DFT results

Crystal & Space group & System & experiment & Functional & Remark & Result \\
\hline
hafnium copper carbide Hf$_{27}$CuC$_{26}$ & Fm$\bar{3}$m, #225 & non-spin-polarized & - & r2SCAN meta-GGA & - & density 12.61 g/cm³; cohesive energy 7.94 eV/atom; states at Fermi level 0.147 per eV per atom \\
Gd4Bi2O9 & P-3m1 & - & - & r2SCAN meta-GGA & - & largest atomic moment 6.84 μB; magnetisation 0.00 T; lead of parallel spins over the best other order -4.2 meV per magnetic atom \\
gallium rhodium oxide GaRh$_{3}$O$_{6}$ & R$\bar{3}$, #148 & - & - & HSE06 hybrid DFT & - & computed band gap 2.76 eV \\
Si15C12N4 & I-43m & (211) surface & - & r2SCAN meta-GGA & may be polar & surface energy 3.59 J/m² \\
Mn-Co-Pt-Sn compound MnCoPtSn & P4/nmm, #129 & - & - & r2SCAN meta-GGA & - & density 11.83 g/cm³; energy above competing phases 58 meV/atom; cohesive energy 4.58 eV/atom; states at Fermi level 0.27 per eV per atom \\
SnTe & Pm-3m & (111) surface & SnTe (Fm-3m): work function = 5.1 eV (8e+20 carriers per cm³, p-type, from Al-Al2O3-SnTe junction, tunnelling) & r²SCAN+rVV10 & - & work function 4.70 eV \\
SbAs$_{7}$S$_{6}$ & Pm, #6 & - & - & r²SCAN+D4 & - & volume 27.7 Å³ per atom \\
Na4Ni7O16 & P-1 & - & - & DFT (PBEsol) & - & bulk modulus 83 GPa \\
scandium nickel boride ScNi$_{3}$B$_{2}$ & P6/mmm, #191 & - & - & r2SCAN meta-GGA & - & formation energy -0.51 eV per atom \\
BiCuMg$_{2}$W$_{4}$O$_{16}$ & P2/c, #13 & - & - & HSE06 hybrid DFT & - & formation energy -2.08 eV per atom \\
tin germanide SnGe$_{9}$ & P2$_{1}$, #4 & - & Ge0.9Sn0.1 (alloy, Fd-3m): smallest direct gap = 0.53 eV (film, 59 nm, 82 K, photovoltage spectroscopy) & HSE06 hybrid DFT & - & computed band gap 0.55 eV \\
strontium ruthenium hydride Sr$_{2}$RuH$_{6}$ & Fm$\bar{3}$m, #225 & - & volume = 12.19 Å³/atom (diffraction) & r2SCAN meta-GGA & - & volume 12.2 Å³ per atom \\